{"formula": "ScMo2O6", "sg": "P4_2/mnm, tetragonal", "xc": "DFT-r2SCAN", "volume [Å³ per atom]": 11.5}
{"formula": "Ba2SnTe3", "sg": "C2/c, monoclinic", "xc": "HSEsol", "volume [Å³ per atom]": 39.2}
{"formula": "half-Heusler LiInGe", "case": "no spin", "xc": "r²SCAN+rVV10", "volume [Å³ per atom]": 20.8}
{"formula": "SrAuO2", "sg": "C2/m, monoclinic", "xc": "DFT-r2SCAN", "volume [Å³ per atom]": 15.8}
{"formula": "Ba8Nb15SbO48", "sg": "Cm, monoclinic", "xc": "r²SCANh", "volume [Å³ per atom]": 13.9}
{"formula": "NaCaAsO4", "sg": "Cmcm, orthorhombic", "xc": "DFT-r2SCAN", "volume [Å³ per atom]": 13.7, "expt.": "NaCaAsO4 (Pnma): volume 14.32 Å³/atom (173 K, diffraction)"}
{"formula": "Sn7GeO16", "sg": "Immm, orthorhombic", "case": "no spin", "xc": "r²SCANh", "volume [Å³ per atom]": 11.6}
{"formula": "BaBeSiO4", "sg": "Cm, monoclinic", "xc": "DFT-r2SCAN", "volume [Å³ per atom]": 13.7}
{"formula": "CoAsP", "sg": "P2_1/c, monoclinic", "xc": "DFT-r2SCAN", "volume [Å³ per atom]": 14.1}
{"formula": "VCrIr2", "sg": "P4/mmm, tetragonal", "xc": "DFT-r2SCAN", "volume [Å³ per atom]": 13.6}
{"formula": "Al4GeC4", "sg": "P63mc", "xc": "r²SCAN+rVV10", "volume [Å³ per atom]": 11.5}
{"formula": "BaHf4Se8", "sg": "R-3m, rhombohedral", "xc": "DFT-r2SCAN", "volume [Å³ per atom]": 29.8}
{"formula": "TaNb15B16", "sg": "Cmm2, orthorhombic", "xc": "DFT-r2SCAN", "volume [Å³ per atom]": 11.4}
{"formula": "SrCr2O4", "sg": "Pmmn, orthorhombic", "xc": "DFT-HSE06", "volume [Å³ per atom]": 12.5, "expt.": "volume 12.51 Å³/atom (diffraction)"}
{"formula": "AgMnF4", "sg": "P21/c", "xc": "r²SCAN+U", "volume [Å³ per atom]": 13.0}
{"formula": "Ag2MgSiTe4", "sg": "I-4", "xc": "r²SCANh", "volume [Å³ per atom]": 31.2}
{"formula": "Sr3Pd4In4", "sg": "I-43m", "xc": "DFT-r2SCAN", "volume [Å³ per atom]": 25.5}
{"formula": "KAg9Zn2", "sg": "I4_1/amd, tetragonal", "xc": "DFT-r2SCAN", "volume [Å³ per atom]": 19.1}
{"formula": "Tl2Te3", "sg": "C2/c, monoclinic", "xc": "r²SCAN+rVV10", "volume [Å³ per atom]": 33.5, "expt.": "Tl2Te3 (Cc): volume 32.91 Å³/atom (diffraction)"}
{"formula": "Mg2Ga2Te2S3", "sg": "P-3m1", "xc": "r²SCAN+rVV10", "volume [Å³ per atom]": 23.9}
{"formula": "CdSc2O4", "sg": "Fd-3m, cubic", "xc": "DFT-r2SCAN", "volume [Å³ per atom]": 13.0}
{"formula": "Sr2Al6O11", "sg": "Pnnm, orthorhombic", "xc": "DFT-r2SCAN", "volume [Å³ per atom]": 11.8, "expt.": "volume 11.84 Å³/atom (diffraction)"}
{"formula": "HfMn6Si6", "sg": "P6/mmm", "xc": "DFT-r2SCAN", "volume [Å³ per atom]": 12.9}
{"formula": "Co8RhGe8Te7", "sg": "P1", "xc": "DFT-r2SCAN", "volume [Å³ per atom]": 17.5}
{"formula": "Rb2Hg3Se4", "sg": "Ibam, orthorhombic", "xc": "r²SCAN+rVV10", "volume [Å³ per atom]": 30.3}
{"formula": "Ho3GaO6", "sg": "Cmc2_1, orthorhombic", "xc": "DFT-HSE06", "volume [Å³ per atom]": 13.0, "expt.": "volume 13.25 Å³/atom (diffraction)"}
{"formula": "LiCrGeO4", "sg": "P4_322, tetragonal", "xc": "r²SCAN+U+rVV10", "volume [Å³ per atom]": 9.8}
{"formula": "MgGeF6", "sg": "R-3, rhombohedral", "xc": "r²SCAN+rVV10", "volume [Å³ per atom]": 11.4}
{"formula": "Ag2InGaSe4", "sg": "I-42m", "xc": "DFT-r2SCAN", "volume [Å³ per atom]": 26.4}
{"formula": "Mn3Co4Ge6", "sg": "Cmm2, orthorhombic", "xc": "DFT-r2SCAN", "volume [Å³ per atom]": 13.3}
{"formula": "perovskite CaTcO3", "xc": "DFT-r2SCAN", "volume [Å³ per atom]": 11.6, "expt.": "volume 11.53 Å³/atom (4 K, diffraction)"}
{"formula": "La16CoNi11Rh4", "sg": "Fmm2, orthorhombic", "case": "no spin", "xc": "DFT-r2SCAN", "volume [Å³ per atom]": 22.9}